Computed values

Within optB88-vdW, cubic CZr is found to have a density of electronic states g(E) within roughly 0.2 eV on either side of the Fermi level of 0.151 states/eV per atom and an average Fermi velocity of 5.628 10⁵ m/s. Within HSE06@PBE, the (001) surface of tetragonal gamma-AlLiO$_2$ (slab thickness = 7.9 Å) is found to have an electron affinity χ of 2.21 eV. Within optB88-vdW, a neutral Zr interstitial in ordered Zr$_{0.5}$Ti$_{0.5}$Si$_2$ (Amm2) (30 atoms per supercell) is found to have a density of electronic states g(E) within roughly 0.4 eV on either side of the Fermi level of 0.407 states/eV per atom. Within GGA-PBE, the neutral Mn vacancy in MnO$_2$ (P4$_2$nm) (36 atoms per supercell) (remark: doubtful) is found to have a net spin magnetic moment per cell of 0.123 μ_B and a largest atomic spin magnetic moment of 2.467 μ_B. Within GGA-PBEsol, GeO$_4$Zr (C2/m) is found to have a volume per atom of 12.9 Å3/atom. Experimentally, GeO4Zr (I41/a) has a volume of 10.41 Å³/atom (diffraction). Within GGA-PBEsol, substitutional Y on the Ca site (site 1 of 3) in CaO$_2$Zn (P3m1) (sublattice concentration 1/12) (remark: doubtful) is found to have a ΔE$_{sub}$ of -1.01 eV. In2Sc3GaN6 (Cm) was studied in MACE-MPA-0 (machine-learned potential) (remark: doubtful: the cell and its end members may not have kept one structure), where its mixing enthalpy with respect to Cm InGa$_2$N$_3$ and Cm InSc$_2$N$_3$ equals 53.11 meV per atom. A sheet of BN (P-6m2) (3 layers) was studied in r²SCAN+rVV10, where its computed bandgap energy equals 4.97 eV. In the lab, BN (P-6m2) shows an optical gap of 6.15 eV (nanostructure, 1 layer, 4 K, deep-UV reflectance contrast).